Calculations on Au2CoNi3Pd (Imm2) with HISS (remark: doubtful: the cells may be in different spin or electronic states, so their differences needn't come from the stated change) yield a density of states within about 0.4 eV of the Fermi energy of 0.250 states/eV per atom and a spin polarization around the Fermi energy of -17.41 %.

Calculations on CHf3N3Zr (Pm-3m) with SG4 yield a density of states within about 0.4 eV of the Fermi energy of 0.279 states/eV per atom.

With r2SCAN, we obtain for Co_{Ni} in Al7Ni (Fm-3m) (1 out of 4) (remark: doubtful) a density of states within about 0.4 eV of the Fermi energy of 0.428 states/eV per atom.

Calculations on Cu_{i}⁰ in AuCuSn2 (P1) (calculated in a cell of 24 atoms) with PBEsol yield a density of states within about 0.4 eV of the Fermi energy of 0.365 states/eV per atom.

With LDA, we obtain for GaPdSr (P-62m) a density of states within about 0.4 eV of the Fermi energy of 0.521 states/eV per atom.

With PBEsol, we obtain for Co2Ge4NiPt (Pm) a density of states within about 0.4 eV of the Fermi energy of 0.410 states/eV per atom and a ΔH_mix relative to PtNi3Ge4 (Pm) and PtCo3Ge4 (Pm) of -1.142 meV/atom.

Calculations on tetragonal BFe2 (I4/mcm) with PBEsol yield a density of states within about 0.4 eV of the Fermi energy of 0.863 states/eV per atom, a spin polarization around the Fermi energy of -6.95 % and a maximum local spin moment of 1.751 μB. Measurements on it find an ordered moment of 1.9 μB (tetragonal CuAl2-type, for Fe).

Calculations on Li_{i}⁰ in Li2MgO4Ru (P2/m) (calculated in a cell of 32 atoms) with PBEsol (remark: doubtful: the moment doesn't fit the electron count, so bands are partly filled on this k-mesh) yield a density of states within about 0.4 eV of the Fermi energy of 0.330 states/eV per atom, a spin polarization around the Fermi energy of -44.50 %, a net spin magnetization integrated over the cell of 4.889 μB and a maximum local spin moment of 1.126 μB.